DFT results

* Rb2PbCd2Se4 (C2/m), +2% uniaxial strain along [010]: r2SCAN longest distance from Cd to its first shell of neighbours 2.791 Å, mean transverse strain -0.570 %
* HfZr3Hg2 (P4mm): HISS computed band gap 0.00 eV
* Ti6AlGaC2 (Fm-3m): LDA volume 13.7 Å³ per atom
* Zr3ZnC (Pm-3m): PET-MAD-S 1.6 (machine-learned potential) bulk modulus 141 GPa
* PtSb2 (Fm-3m): r2SCAN (remark: doubtful) mean Fermi velocity 6.762 10⁵ m/s
* Ag2HgGeS2Te2 (Fmm2): PBEsol+D3(BJ) computed band gap 0.00 eV
* Ga2AlN2P (Imm2): r2SCAN+D4 hole mass (harmonic mean over directions) 0.437 m_e
* AlBN2 (Pmc21), at a pressure of 6 GPa: M05 computed band gap 6.52 eV
* Mg3BN3 (P63/mmc), ε_biax = +1% in the (11-20) plane: r2SCAN volume 12.5 Å³ per atom; vs experiment: unstrained Mg3BN3 (P63/mmc): volume = 12.46 Å³/atom (diffraction)
* TeO2 (Fdd2), ε_biax = +1% in the (001) plane: r2SCAN volume 16.1 Å³ per atom; vs experiment: unstrained TeO2 (P41212): volume = 14.70 Å³/atom (diffraction)
* TaPt (Pmma): LDA mean Fermi velocity 3.932 10⁵ m/s
* Mg2Cd3ZnTe6 (P-4m2): r2SCAN lattice constant a 4.558 Å, lattice constant c 19.40 Å, density 5.015 g/cm³, mean distance to the nearest neighbour 2.776 Å
* MgTlO6Br (P312): HSE06 formation energy -0.41 eV per atom
* AgBSe2 (I-42d): PBEsol electron effective mass 0.37 electron masses
* Zr3BN (R-3), on the lattice of Zr3CN: PBEsol resistivity from phonons at 300 K (in the basal plane) 85.11 μΩ cm, resistivity from phonons at 300 K (along c) 87.89 μΩ cm, electron-phonon coupling constant λ 0.619, electrons' mean free path at 300 K 2.435 nm
* FrRbKNaOBr2 (Imm2): PBEsol formation energy -1.53 eV per atom
* V6PdSi (Pm-3): LDA volume 12.6 Å³ per atom
* BaCaNb2B8 (Immm): PBEsol density of states within about 0.4 eV of the Fermi level 0.271 states/eV per atom, shear modulus (Hill average) 158.0 GPa, Young's modulus (Hill average) 364.7 GPa, highest zone-centre vibration of the computed cell 809.5 cm⁻¹, energy of mixing from CaNbB4 and BaNbB4 in the P6/mmm structure 45.79 meV/atom, Poisson's ratio (Hill average) 0.154
* Lu2GaAl2N5 (I-4m2): r2SCAN lowest optical phonon at the zone centre (negative if imaginary) 62.43 cm⁻¹, mean electronic relative permittivity 5.562, long-wavelength refractive index (mean over directions) 2.358, birefringence (extraordinary less ordinary index) 0.027
* HfTi3Si2 (P-3m1): MACE-MPA-0 (machine-learned potential) lowest optical phonon at the zone centre (negative if imaginary) 128.2 cm⁻¹
* CuMnAs (P4/nmm), -3% biaxial strain in the (001) plane: PBEsol (remark: not the ground state) magnetic moment 0.80 μB per atom
* Be2Zn3Se4Te (R3m), ε_biax = -1% in the (11-20) plane: SevenNet-0+D3(BJ) (machine-learned potential) energy relative to the unstrained cell 1.437 meV/atom, mean in-plane stress, positive in tension -1.082 GPa
* Ca2ReNi2 (C2/m): HSE06 computed band gap 0.00 eV
* CaMgPb (Pnma): r2SCAN density of states within about 0.4 eV of the Fermi level 0.142 states/eV per atom, shear modulus (Hill average) 31.34 GPa, Young's modulus (Hill average) 74.93 GPa, Poisson's ratio (Hill average) 0.196, longitudinal speed of sound in a polycrystal 3.907 km/s, transverse speed of sound in a polycrystal 2.404 km/s